Formula & Symmetry & Case & Functional & Remark & Result & expt. \\
\hline
rhombohedral Ga$_3$AlAs$_3$Sb & R3m & ε$_{biax}$ = -2.4% in the (0001) plane & HSE06 & - & V/N 23.5 Å³ per atom & - \\
monoclinic ordered Y$_2$Se$_{0.5}$Te$_{2.5}$ & C2/m & at the lattice parameters of Y$_4$STe$_5$ & HISS & doubtful & calculated minimum direct band gap 0.554 eV & - \\
monoclinic NaLiMgZrSe$_4$ & P2/m & -1.5% uniaxial deformation along [100], cell otherwise fixed & r2SCAN & - & CBM effective mass 0.48 m₀ & - \\
rhombohedral Ca$_2$Rh$_3$Zn & R-3m & - & r2SCAN & - & unit-cell parameter a 5.439 Å; length of lattice vector c 12.44 Å; D$_{calc}$ 7.100 g/cm^3; mean NN distance 2.743 Å; shortest Zn–neighbor distance in the first coordination shell 2.601 Å; distance from zinc to the furthest atom in its first coordination sphere 2.601 Å & - \\
Ca2PtCuAl4 & Amm2 & - & SevenNet-l3i5 (machine-learned potential) & - & V/N 19.5 Å³ per atom & - \\
triclinic ZnInGaSe$_3$Te & P1 & under uniaxial strain of +1.2% in the [100] direction & r2SCAN & - & calculated minimum direct band gap 1.519 eV & - \\
UGe2 & Cmmm & +4.5% biaxial strain in the (100) plane, other dimensions held & SOGGA11 & - & density of electronic states g(E) within roughly 0.2 eV on either side of the Fermi level 1.786 states/eV per atom; spin polarization ratio near the Fermi energy 61.98 %; maximum local spin moment 1.656 Bohr magnetons & unstrained UGe2 (orthorhombic, Cmmm): ordered moment = 1.4 μB (for U, quoted from earlier experiment) \\
monoclinic Cu$_2$HgSnS$_3$Te & Cm & +3.6% shear deformation between [001] and [010] & PBEsol & - & mean NN distance 2.370 Å; shortest S–neighbor distance in the first coordination shell 2.257 Å; distance from sulfur to the furthest atom in its first coordination sphere 2.604 Å & - \\
monoclinic CaOF & C2/m & - & HSE06 & - & calculated minimum direct band gap 6.320 eV; shear modulus (VRH average) 44.11 GPa; VRH-averaged elastic modulus E 113.5 GPa; ν$_H$ 0.287; polycrystalline longitudinal sound velocity 6.845 km/s; v$_t$ (polycrystal) 3.742 km/s & - \\
orthorhombic HfSn$_2$SiO$_8$ & Pmmn & - & PBEsol & - & strong-absorption onset (α = 10 μm⁻¹) 4.230 eV; R(589 nm) 13.70 %; index of refraction n for 589 nm light 2.176; imaginary part of the refractive index at 589 nm 0.002; index of refraction n for 193 nm light 2.423; imaginary part of the refractive index at 193 nm 0.916 & - \\
Cs3SF & Pm-3m & - & WC & - & V/N 34.7 Å³ per atom & - \\
AlPGeS & P3m1 & - & rev-vdW-DF2 & - & minimum optical phonon frequency ω$_{min}$ at the Γ point (imaginary modes negative) 78.41 cm^-1 & - \\